Task: estimate the rSCAN result for xenotime-type ScPO4 (remark: doubtful).
Answer: mh* (harmonic average over directions) 2.432 m_0

Q: What does PBE+D3 give for cubic Mg3As2 (Pn-3m, cubic)?
A: The calculated bandgap energy is 0.74 eV.
When Mg3As2 (cubic, Ia-3) is measured, the band gap is 2.6 eV.

Task: estimate the GGA-PBE result for hexagonal ordered Hf0.5Zr0.5N (P-6m2, hexagonal) ((0001) biaxial strain, ε = +1.5%).
Answer: (0001) out-of-plane strain -0.606 %

Task: estimate the DFT-LDA result for monoclinic ordered Ge0.5Si0.5O2 (P21, monoclinic) ((001) biaxial strain, ε = +1%).
Answer: mh* (harmonic average over directions) 2.507 m_0, energy relative to the unstrained structure 0.064 meV per atom and mean biaxial stress (tension positive) 0.462 GPa

Q: What does revPBE give for tetragonal SrTiO3 (P4mm, tetragonal) ((001) biaxial strain, ε = +1.6%)?
A: The mh* (harmonic average over directions) is 1.261 m_0, the energy relative to the unstrained structure is 4.927 meV per atom and the mean biaxial stress (tension positive) is 4.047 GPa.

Task: estimate the HSE result for rhombohedral ScGaO3 (R3c, rhombohedral).
Answer: calculated direct band gap 5.260 eV

Task: estimate the PET-OMat-S (machine-learned potential) result for CuPt-ordered InGaSb2 (R3m) (-0.75% biaxial strain in the (0001) plane).
Answer: energy relative to the unstrained structure 1.036 meV per atom and mean biaxial stress (tension positive) -0.666 GPa

Task: estimate the GGA-PBE result for hexagonal Mg2PtPb (P63/mmc, hexagonal) (remark: doubtful: it includes the strain energy of another functional's geometry).
Answer: formation enthalpy -0.37 eV/atom

Q: What does DFT-LDA give for tetragonal KGaF4 (I-4m2, tetragonal)?
A: The calculated bandgap energy is 5.08 eV.

Q: What does vdW-DF2 give for rhombohedral Ba2BiTaO6?
A: The V/N is 17.2 Å3/atom.

Q: What does DFT-LDA give for a 2D slab of ordered NbTe0.75S0.25Se (uniaxial strain of +1.6% parallel to the shortest primitive vector)?
A: The energy relative to the unstrained structure is 1.551 meV per atom and the in-plane uniaxial stress (+ tensile, − compressive) is 1.204 N/m.

Task: estimate the PET-MAD-S 1.6 (machine-learned potential) result for hexagonal LuRu3Si2 (P6/mmm, hexagonal).
Answer: GH 101.5 GPa, Young's modulus (Voigt–Reuss–Hill average) 260.0 GPa, C11 307.2 GPa, C12 112.2 GPa, C13 154.0 GPa and C33 342.6 GPa

Task: estimate the GGA-PBEsol result for monoclinic ordered GaP0.5As0.5 (Cm, monoclinic).
Answer: calculated direct band gap 0.884 eV
Experimentally, GaP0.5As0.5 (alloy, F-43m) has a smallest direct gap of 2.04 eV (polycrystal, 1e+17 carriers per cm³, 300 K, electroreflectance).

Q: What does r²SCAN give for trigonal ordered PbGe0.5Sn0.5 (P3m1, trigonal) (remark: doubtful: it includes the strain energy of another functional's geometry)?
A: The formation enthalpy is 0.19 eV/atom.

Task: estimate the GGA-PBEsol result for trigonal GaAlNP (P3m1, trigonal) ((0001) biaxial strain, ε = -1%).
Answer: cell parameter a 3.422 Å, length of lattice vector c 5.836 Å, density 3.974 g cm⁻³, ⟨dNN⟩ 2.051 Å, min. P–1NN distance 2.229 Å and maximum first-shell bond length around phosphorus 2.380 Å

Q: What does r²SCAN give for cubic Cs2KInI6 (Fm-3m, cubic) (remark: doubtful)?
A: The mh* (harmonic average over directions) is 1.225 m_0.

Task: estimate the r²SCAN result for monoclinic Ru2NbCN2 (Pm, monoclinic) (constrained to the Ta2NbCN2 lattice).
Answer: density of states N(E) averaged over approximately EF ± 0.2 eV 0.700 states/eV per atom

Q: What does DFT-LDA give for trigonal Al2BP3 (P3m1, trigonal)?
A: The mh* (harmonic average over directions) is 0.399 m_0.

Q: What does mBJ give for rhombohedral ordered LiTa0.5Nb0.5O3 (R3, rhombohedral)?
A: The calculated direct band gap is 4.493 eV.

Task: estimate the GGA-PBE result for orthorhombic AgIn (Cmmm, orthorhombic).
Answer: density of states N(E) averaged over approximately EF ± 0.2 eV 0.321 states/eV per atom and Fermi-surface average of vF 11.47 10⁵ m/s

Task: estimate the DFT-LDA result for trigonal CoAuCu2Sn4 (P3m1, trigonal).
Answer: V/N 18.1 Å3/atom

Task: estimate the r²SCAN result for rhombohedral TaSiC2 (R3m, rhombohedral) ([1-100] axis strained uniaxially by -0.8%).
Answer: average lateral strain 0.178 %

Q: What does PET-OMat-S (machine-learned potential) give for tetragonal Cr2ZrCN2 (I4mm, tetragonal) ((001) biaxial strain, ε = -1.2%)?
A: The energy relative to the unstrained structure is 3.862 meV per atom and the mean biaxial stress (tension positive) is -4.967 GPa.

Task: estimate the GGA-PBE result for orthorhombic NaOH (unrelaxed symmetry: Cmcm) (remark: doubtful).
Answer: unit cell dimension b 11.56 Å
In the lab, it shows b = 11.378 Å (294 K, X-ray diffraction, on the paper's own axes).

Q: What does GGA-PBE give for rutile GeO2 (P42/mnm, tetragonal)?
A: The bulk modulus K is 202 GPa.
Experiment gives GeO2 (P42/mnm) a bulk modulus of 259 GPa (single crystal, ultrasonics).

Task: estimate the GGA-PBE result for orthorhombic ScTaO4 (Cmc21, orthorhombic).
Answer: calculated bandgap energy 3.50 eV

Task: estimate the DFT-LDA result for Bi (Im-3m) (remark: doubtful).
Answer: energy relative to the Cmce phase 50.01 meV per atom

Task: estimate the rev-vdW-DF2 result for tetragonal ordered SnTe0.5Se0.5 (P4/mmm, tetragonal).
Answer: density 6.153 g cm⁻³, ⟨dNN⟩ 3.105 Å, cell parameter a 4.392 Å, length of lattice vector c 6.213 Å and average nearest-neighbor distance at the 6-coordinate Sn site 3.106 Å

Q: What does GGA-PBEsol give for orthorhombic MgAg2 (Immm, orthorhombic)?
A: The density is 7.705 g cm⁻³, the ⟨dNN⟩ is 2.825 Å, the cell parameter a is 3.244 Å, the unit cell dimension b is 3.515 Å, the length of lattice vector c is 9.074 Å and the shortest Ag–X distance (X any atom) is 2.825 Å.

Task: estimate the GW (G0W0@PBE) result for orthorhombic Ta2O5 (Cmmm, orthorhombic) ((001) biaxial strain, ε = +1%).
Answer: calculated direct band gap 4.061 eV
In experiments on unstrained Ta2O5 (Amm2), the band gap is 4.0 eV (powder, diffuse reflectance).

Task: estimate the PET-MAD-S 1.6 (machine-learned potential) result for rhombohedral ZnSiN2 (R3m, rhombohedral) (remark: without LO-TO splitting).
Answer: top zone-centre optical mode 1013 1/cm

Task: estimate the bond-order (force field) result for Cd6Se5Te (R3) (-2% uniaxial strain along [0001]).
Answer: V/N 28.3 Å3/atom